When Ca2VCrF10 [P-1] (at 6 GPa) is calculated with PBEsol, the total magnetic moment per atom is 0.36 μB/atom.
We ran HSE06+D3(BJ) on TaSe2 [R-3m] ((0001) biaxial strain, ε = +1.6%) and found that its DOS within ~0.2 eV of E_F is 0.463 states/eV per atom and its average v_F is 5.888 10⁵ m/s.
When SiC [P3m1] (+2.25% shear strain between [11-20] and [0001]) is calculated with mBJ, the optical transition energy (median) is 8.416 eV.
When scheelite-type CaMoO4 is calculated with PET-OMat-S (machine-learned potential), the mean atomic volume is 13.4 A^3/atom. When CaMoO4 (I41/a) is measured, the volume is 12.98 Å³/atom (diffraction).